Within r2SCAN meta-GGA, a N(O) center (site 2 of 3) in ZrMoO5 (C2/c, #15) (dopant: N, 10%) is found to have a calculated widest gap near the Fermi level of 1.714 eV and a calculated gap between filled and empty levels of 1.165 eV.

A S(Te) center (site 3 of 5) in ordered Cd0.8Zn0.2Te (Cm, #8) (1 in every 15 substituted) was studied in DFT (PBEsol), where its calculated widest gap near the Fermi level equals 0.699 eV and its calculated gap between filled and empty levels equals 0.699 eV. In experiments on undoped Cd0.8Zn0.2Te (alloy, F-43m), the band gap is 1.57 eV (300 K, optical transmission cut-on).